Computed values

| Compound | Space group | measured | Method | Result |
|---|---|---|---|---|
| ThCr2Si2-type LaCo2P2 | I4/mmm | net moment = 0.184 μB/atom (at 2 K, from Arrott plots of the magnetisation, on a single crystal) | PBE | magnetic moment 0.16 Bohr magnetons per atom |
| MnCoCu2O4 | I-4m2 | - | PBEsol | volume per atom 9.4 A^3/atom |